Simulation summary

When Co6PtMn intermetallic [P4/mmm, No. 123] is calculated with DFT (PBEsol) (remark: doubtful), the net magnetic moment μ is 1.3 μ_B/atom.
In experiments on unstrained LuAuSn (F-43m), the volume is 23.58 Å³/atom (diffraction). We ran PET-OMAD-S (machine-learned potential) on LuAuSn [F-43m] (-1.6% uniaxial strain along [001]) and found that its volume per atom is 24 A^3/atom.
We ran r2SCAN meta-GGA on tin iron niobium oxide (Sn2FeNbO6) [Pmm2, No. 25] and found that its highest spin moment of any atom is 4.031 μ_B.
When gold yttrium sulfide (AuYS2) [P3m1, No. 156] is calculated with PBE+D3(BJ), the ρ is 6.169 g/cm^3, the avg. NN distance r_NN is 2.580 Å, the lattice parameter a is 4.395 Å, the lattice parameter c is 5.631 Å and the mean Y-site bond distance (CN = 4) is 2.618 Å.
Measurements on Ni3TeO6 (R3) find an ordered moment of 1.93 μB (for Ni, taken as equal on the three Ni sites, at 1.5 K, by neutron diffraction, on a powder). When Ni3TeO6 [R3] (-3% biaxial strain in the (0001) plane) is calculated with SCAN, the highest spin moment of any atom is 1.666 μ_B.
We ran PET-MAD-S 1.6 (machine-learned potential) on Al3B3N4P2 [P3m1] (remark: doubtful: it includes the strain energy of another functional's geometry) and found that its formation energy per atom is -0.2 eV/atom.
When potassium yttrium fluoride (KYF4) [R-3m, No. 166] is calculated with PET-MAD-S 1.6 (machine-learned potential), the frequency of the lowest Γ-point optical mode (negative values denote imaginary frequencies) is 91.97 cm-1.
We ran SevenNet-0 (machine-learned potential) on barium lead zirconium oxide (BaPbZr2O6) [Pmm2, No. 25] and found that its formation energy per atom is -2.9 eV/atom.
When lanthanum chromium germanide (LaCrGe3) [P63/mmc, No. 194] ((11-20) biaxial strain, ε = +3%) is calculated with DFT (PBE), the lattice strain perpendicular to the (11-20) planes is -1.452 %.
We ran DFT (PBEsol) on cubic perovskite MgKH3 and found that its frequency of the lowest Γ-point optical mode (negative values denote imaginary frequencies) is 189.7 cm-1.
We ran DFT-LDA on ordered Ga0.75Al0.25N [Cm, No. 8] and found that its volume per atom is 11 A^3/atom.
We ran PET-OMat-S (machine-learned potential) on CsB2C6 [Amm2, No. 38] and found that its volume per atom is 16 A^3/atom.
We ran DFT (PBE) on tantalum sulfide (TaS2) [P63mc, No. 186] and found that its calculated band gap E_g is 0.0 eV.
We ran r2SCAN meta-GGA on Heusler AuCuZn2 [Fm-3m] (remark: doubtful: it includes the strain energy of another functional's geometry) and found that its formation energy per atom is -0.1 eV/atom.
We ran PBE+D3(BJ) on niobium tungsten telluride (NbWTe4) [Pmn21, No. 31] ((100) biaxial strain, ε = -1.2%) and found that its maximum distance from Nb to its first-shell neighbors is 2.899 Å and its lattice strain perpendicular to the (100) planes is 0.663 %.
When TaTiGe2Si2 [F222, No. 22] ((001) biaxial strain, ε = +1.6%) is calculated with DFT-LDA, the N(E) within ~0.2 eV of E_F is 0.298 states/eV per atom, the strain energy is 7.225 meV atom⁻¹ and the average of the two in-plane principal stresses (tension taken as positive) is 4.709 GPa.
We ran HSE06@PBE on strontium aluminum selenide (SrAl2Se4) [Cccm, No. 66] (cell parameters taken from SrGa2Se4) and found that its calculated direct band gap is 3.941 eV.
Measurements on AlGaO3 (alloy, R-3c) find a band gap of 6.45 eV (film, XPS energy-loss onset). When aluminum gallium oxide (AlGaO3) [R32, No. 155] is calculated with HSE06@PBE, the calculated direct band gap is 5.973 eV.
When 1T-PtSe2 (applied [1-100]–[0001] shear of +1.5%) is calculated with PBE+D3(BJ) (remark: without LO-TO splitting), the ω_max(Γ) is 217 cm-1.
We ran DFT (PBE) on Al4SbPS3 [P-6m2] (at 4 GPa) and found that its volume per atom is 20 A^3/atom.
We ran PBE+D3(BJ) on ordered AlTe0.25Se0.5S0.25 [P3m1, No. 156] and found that its volume per atom is 25 A^3/atom.
We ran rev-vdW-DF2 on tin zinc oxide (SnZnO2) [Aem2, No. 39] and found that its effective mass of electrons is 0.64 m0.
When anti-CdI2-type Ta2C (+2% (0001) biaxial strain, out-of-plane dimension fixed) is calculated with DFT (PBEsol), the frequency of the lowest Γ-point optical mode (negative values denote imaginary frequencies) is 120.4 cm-1.
We ran PET-OMat-S (machine-learned potential) on lutetium silver sulfide (LuAgS2) [I41/amd, No. 141] and found that its volume per atom is 21 A^3/atom.